1. orthorhombic In<sub>2</sub>GaAl<sub>2</sub>Sb<sub>5</sub> (No. 44): GGA-PBE cell parameter a 4.525 Å, b-axis length 22.61 Å, cell length c 6.360 Å, density 4.911 g/cm^3, mean nearest-neighbor separation 2.724 Å, shortest In–neighbor distance in the first coordination shell 2.833 Å
2. orthorhombic In<sub>2</sub>GaP<sub>3</sub> (No. 44), uniaxially strained by +1.5% along [100]: GLLB-SC electron effective mass 0.11 mₑ
3. hexagonal W<sub>3</sub>NbS<sub>8</sub> (No. 187), (0001) biaxial strain, ε = -1.5%: PBE+D3(BJ) cell parameter a 3.140 Å, cell length c 24.18 Å, density 7.243 g/cm^3, mean nearest-neighbor separation 2.411 Å, shortest W–neighbor distance in the first coordination shell 2.404 Å, distance from tungsten to the furthest atom in its first coordination sphere 2.404 Å
4. tetragonal ordered MgSe<sub>0.25</sub>Te<sub>0.75</sub> (No. 115): MACE-MPA-0 (machine-learned potential) cell volume per atom 32.3 Å3/atom
5. hexagonal NbW<sub>2</sub>MoSe<sub>8</sub> (No. 187): GFN1-xTB (tight binding) DOS near E<sub>F</sub> (about ±0.4 eV) 0.277 states/eV per atom, Hill shear modulus 26.59 GPa, E<sub>Hill</sub> 68.14 GPa, elastic modulus C<sub>11</sub> 143.9 GPa, elastic modulus C<sub>12</sub> 28.07 GPa, elastic modulus C<sub>13</sub> 13.13 GPa
6. tetradymite-type Sb2SeTe2 (R-3m): SevenNet-0+D3(BJ) (machine-learned potential) cell volume per atom 29.8 Å3/atom; vs experiment: volume 30.32 Å³/atom (302 K, diffraction)
7. Bi<sub>2</sub>As<sub>2</sub>SeTe<sub>5</sub>, ultrathin sheet: optB86b-vdW (remark: doubtful) CBM depth below vacuum 4.42 eV
8. orthorhombic ordered Ta<sub>0.2</sub>Nb<sub>0.8</sub>N (No. 38): PET-OMat-S (machine-learned potential) (remark: without LO-TO splitting) maximum zone-center phonon frequency (no LO-TO splitting) 569 cm-1
9. trigonal HfSiO<sub>4</sub> (No. 164): r2SCAN meta-GGA cell volume per atom 22.1 Å3/atom; vs experiment: HfSiO4 (I41/amd): volume 10.73 Å³/atom (diffraction)
10. rhombohedral NiAg (No. 166): GGA-PBEsol Fermi-surface average of v<sub>F</sub> 3.063 10⁵ m/s
11. tetragonal Ni<sub>2</sub>HgSi (No. 123), at 4 GPa: GGA-PBE lowest zone-center optical phonon frequency (negative if imaginary) 67.71 cm-1
12. monoclinic Cs<sub>2</sub>LiGaH<sub>4</sub>F<sub>2</sub> (No. 12), uniaxially strained by +2% along [001]: DFT-LDA (remark: doubtful) orientationally averaged effective hole mass (harmonic average) 0.789 mₑ
13. Mg3S2Se (P-3m1), -1% biaxial strain in the (11-20) plane: HSE06@PBE theoretical min. direct gap 4.185 eV
14. rhombohedral Zn<sub>4</sub>Sn<sub>2</sub>SiGeO<sub>12</sub> (No. 146), at 2.5 GPa: HSE06@PBE theoretical min. direct gap 3.414 eV
15. orthorhombic CoRhO<sub>3</sub> (No. 63): PBE+U cell parameter a 3.224 Å, b-axis length 5.484 Å, cell length c 12.42 Å
16. HfZrS<sub>3</sub>Se, ultrathin sheet: GGA-PBEsol VBM depth below vacuum 6.05 eV
17. orthorhombic TaW<sub>2</sub>MoSe<sub>8</sub> (No. 25), (010) biaxial strain, ε = +2%: GFN1-xTB (tight binding) cell volume per atom 19.4 Å3/atom
18. Li2PtH4 (I4/mmm): GGA-PBEsol theoretical energy gap 1.72 eV
19. hexagonal MoN (No. 194): r2SCAN meta-GGA DOS near E<sub>F</sub> (about ±0.2 eV) 0.347 states/eV per atom
20. rhombohedral GeNbCSn (No. 160): LAK DOS near E<sub>F</sub> (about ±0.2 eV) 0.392 states/eV per atom, Fermi-surface average of v<sub>F</sub> 7.092 10⁵ m/s
21. CsLaZr2O6 (Amm2): SevenNet-l3i5 (machine-learned potential) formation energy from the elements -3.08 eV/atom
22. cubic BaK<sub>3</sub> (No. 225): r2SCAN meta-GGA lowest zone-center optical phonon frequency (negative if imaginary) 57.42 cm-1
23. rhombohedral Bi<sub>3</sub>SbSe<sub>6</sub> (No. 166): MACE-MPA-0+D3(BJ) (machine-learned potential) lowest zone-center optical phonon frequency (negative if imaginary) 43.92 cm-1
24. rhombohedral Pt<sub>2</sub>Te<sub>3</sub> (No. 166), +3.6% axial strain along [0001] at fixed cross-section: PBE+D3(BJ) DOS near E<sub>F</sub> (about ±0.2 eV) 0.286 states/eV per atom, elastic strain energy 6.929 meV atom⁻¹, uniaxial stress (tension positive) 2.423 GPa
25. rhombohedral Y<sub>2</sub>In<sub>2</sub>AlN<sub>5</sub> (No. 166): MACE-MPA-0+D3(BJ) (machine-learned potential) bulk modulus B 172 GPa
26. orthorhombic ordered Hf<sub>0.25</sub>Zr<sub>0.75</sub>O<sub>2</sub> (No. 25): PET-MAD-S 1.6 (machine-learned potential) cell volume per atom 11.3 Å3/atom
27. tetragonal LaLuO<sub>3</sub> (No. 140): vdW-DF theoretical min. direct gap 2.647 eV; vs experiment: LaLuO3 (Pnma): optical gap 5.6 eV (at an unstated temperature, on a single crystal)
28. Heusler TiFe<sub>2</sub>Sn, -2.4% biaxial (001) strain at constant perpendicular cell length: AM05 theoretical energy gap 0.00 eV
29. monoclinic Cd<sub>2</sub>Zr<sub>2</sub>P<sub>3</sub>Cl<sub>3</sub> (No. 12), uniaxially strained by +1% along [001]: PBE+D3(BJ) elastic strain energy 0.510 meV atom⁻¹, uniaxial stress (tension positive) 0.733 GPa
30. Sb3InSe2Te4, sheet, +0.75% uniaxial strain in its plane, at right angles to a shortest lattice vector: GGA-PBE (remark: doubtful) VBM depth below vacuum 4.96 eV
31. monoclinic PtWTe<sub>4</sub> (No. 10): rev-vdW-DF2 bulk modulus B 42 GPa
32. rhombohedral Rb<sub>4</sub>PtPd (No. 166), at the lattice parameters of K<sub>4</sub>PtPd: PBEsol0 theoretical min. direct gap 1.986 eV